Calculated properties

L12 MnNi3 | PBE | lattice constant a: 3.566 Å | density: 8.461 g/cm³ | mean distance to the nearest neighbour: 2.521 Å | shortest distance between two atoms: 2.521 Å [experiment: a = 3.59 Å (295 K)]